Simulation summary

According to LAK, a sheet of BiSb5Se2Te7 (remark: doubtful) has an electron affinity of 4.28 eV.

According to optB88-vdW, MnP-type PdGe [Pnma] (-2% biaxial strain in the (010) plane) has an average DOS within approximately ±0.2 eV of the Fermi level of 0.268 states/eV per atom.

According to DFT-PBEsol, In₂Ga₂AsSb₃ [Pm, No. 6] has a heat of formation of -0.07 eV per atom.

At the DFT-PBEsol level, the rubidium indium gallium selenide Rb₂InGaSe₄ [I-42m, No. 121] shows a mass density of 4.877 g/cm3, a mean distance to the closest neighbouring atom of 2.711 Å, a cell length a of 8.213 Å, a lattice constant c of 6.777 Å and an average distance from the Rb site to its 10 nearest neighbors of 3.489 Å.

According to DFT-PBE, monoclinic sodium hydroxide (+1.5% isotropic strain within the (010) plane) (remark: doubtful) has a harmonic mean of the directional hole effective masses of 1.358 m0.

According to DFT (LDA), ZrMoN2 [P-6m2] (+1% biaxial strain in the (0001) plane) has a volume of 10.9 Å3/atom.

According to PET-OMat-S (machine-learned potential), Sc2AlGa3N6 [P2/m] has a lowest Γ-point phonon frequency excluding acoustic modes (imaginary reported as negative) of 98.00 cm^-1.

At the DFT-PBEsol level, the lutetium palladium phosphide LuPd₄P₂ [P4₂/mnm, No. 136] shows a K0 of 168 GPa.

According to DFT-PBE, Pt6InP [P4/mmm] has a mass density of 17.15 g/cm3, a mean distance to the closest neighbouring atom of 2.770 Å, a cell length a of 4.040 Å, a lattice constant c of 7.807 Å and an average distance from the P site to its 12 nearest neighbors of 2.779 Å.

According to DFT-PBEsol, ordered MgS₀.₅Te₀.₅ [P3m1, No. 156] (-2% isotropic strain within the (0001) plane) has a volume of 27.0 Å3/atom.

According to optB88-vdW, AsSbSeTe₂ [R3m, No. 160] (remark: doubtful: the gap is so narrow that the bands may be inverted) has a harmonic mean of the directional hole effective masses of 0.139 m0.

At the DFT-PBE level, rutile-type cobalt(II) fluoride (remark: not the ground state) shows a mass density of 4.460 g/cm3, a mean distance to the closest neighbouring atom of 2.027 Å, a cell length a of 4.718 Å, a lattice constant c of 3.243 Å and an average distance from the Co site to its 6 nearest neighbors of 2.065 Å. When CoF2 (P42/mnm) is measured, the density is 4.46 g/cm³ (298 K) and a = 4.71, c = 3.169 Å (tetragonal).

According to AM05, the zirconium tantalum carbide ZrTa₂C₃ [P-3m1, No. 164] (+3.6% isotropic strain within the (0001) plane) has an average DOS within approximately ±0.4 eV of the Fermi level of 0.288 states/eV per atom.

At the MACE-MPA-0 (machine-learned potential) level, intermetallic FePtPdNi [Pmmm, No. 47] (under uniaxial strain of +1% in the [010] direction) shows a volume of 13.7 Å3/atom.

At the optB88-vdW level, Al₃Ga₃As₅Sb [P3m1, No. 156] shows a volume of 24.7 Å3/atom.

At the PBEsol0 level, ordered GeS₀.₂₅Se₀.₇₅ [Pm, No. 6] (under uniaxial strain of -1% in the [100] direction) shows a computed Eg of 2.17 eV. When GeS0.25Se0.75 (alloy, Pnma) is measured, the band gap is 1.27 eV (nanostructure, diffuse reflectance).

At the DFT-r2SCAN level, Cd₇SSe₃Te₃ [Cm, No. 8] shows a volume of 25.1 Å3/atom.

At the PBEsol+D3(BJ) level, Cd3ZnS4 [P-43m] shows a Poisson's ratio (Voigt–Reuss–Hill average) of 0.372, a vL (polycrystal) of 4.471 km/s, a transverse sound velocity vt of the polycrystalline aggregate of 2.020 km/s and an elastic-constant Debye temperature TD of 239.7 K.

At the WC level, the tin lead oxide Sn₉Pb₃O₁₆ [C222, No. 21] shows a computed minimum direct band gap of 0.257 eV.

According to vdW-DF2, Sn₂HfGeO₈ [Cm, No. 8] has an electron effective mass of 0.26 m0.

At the HSE06@PBE level, ordered Hg₀.₅Zn₀.₅S [P3m1, No. 156] (under biaxial strain of +1% in the (10-10) plane, other dimensions fixed) shows a computed Eg of 1.37 eV.

At the DFT-PBEsol level, Mg2BiSbN4 [I-4m2] shows a mass density of 7.305 g/cm3, a mean distance to the closest neighbouring atom of 2.286 Å, a cell length a of 4.589 Å, a lattice constant c of 9.401 Å and an average distance from the Sb site to its 6 nearest neighbors of 2.297 Å.

At the SevenNet-l3i5+D3(BJ) (machine-learned potential) level, the calcium magnesium antimonide CaMg₂Sb₂ [P-3m1, No. 164] shows an elastic stiffness c44 of 22.58 GPa, a Poisson's ratio (Voigt–Reuss–Hill average) of 0.298, a vL (polycrystal) of 4.202 km/s, a transverse sound velocity vt of the polycrystalline aggregate of 2.254 km/s and an elastic-constant Debye temperature TD of 248.1 K. In the lab, it shows a longitudinal speed of sound of 4.33 km/s (polycrystal) and a transverse speed of sound of 2.716 km/s (polycrystal).

According to DFT-PBE, intermetallic MnPtNi₂ [Pmm2, No. 25] has a heat of formation of -0.22 eV per atom.